formula	symmetry	system	theory	volume per atom [Å3/atom]	experiment
Sc4Au6CuAg	I4mm, tetragonal	-	r2SCAN meta-GGA	18.0	-
FrK3Br4	Cmmm	-	r²SCAN+SOC	40.2	-
In3NbTe2	I4/mmm	-	DFT (PBEsol)	27.1	-
Ba2MgAu	P3m1	-	rSCAN	44.7	-
BeO	P4_2/mnm, tetragonal	+1% equibiaxial strain in (110)	r2SCAN meta-GGA	7.2	unstrained BeO (P42/mnm): volume 6.97 Å³/atom (diffraction)
Ag2BiGaSe4	I-4, tetragonal	-	HSE06 hybrid DFT	28.6	-
CsKRb2Mg4Bi4	I4mm	-	DFT (PBEsol)	35.3	-
layered hexagonal MgMoN2	-	-	PET-OMAD-S (machine-learned potential)	9.6	volume 9.68 Å³/atom (298 K, diffraction)
Ba2AlNbO6	P4/mmm, tetragonal	-	HSE06 hybrid DFT	12.8	-
CsLiTeCl6	P312, trigonal	at a pressure of 8 GPa	PET-MAD-S 1.6 (machine-learned potential)	24.6	-
Ti4IrAu	P4/mmm	-	r²SCAN-L	16.3	-
Pb4ZnSe2Te3	R3m, rhombohedral	-	DFT (PBEsol)	29.2	-
Ti2SnS2Se4	P3m1, trigonal	-	rVV10	23.1	-
Y2PdZnO6	R-3, rhombohedral	-	HSE06 hybrid DFT	11.8	-
ordered Mg0.25Cd0.75Se	P-43m, cubic	-	MACE-MPA-0 (machine-learned potential)	29.4	-
RuIrCuAl3	P2/m	-	r2SCAN meta-GGA	16.2	-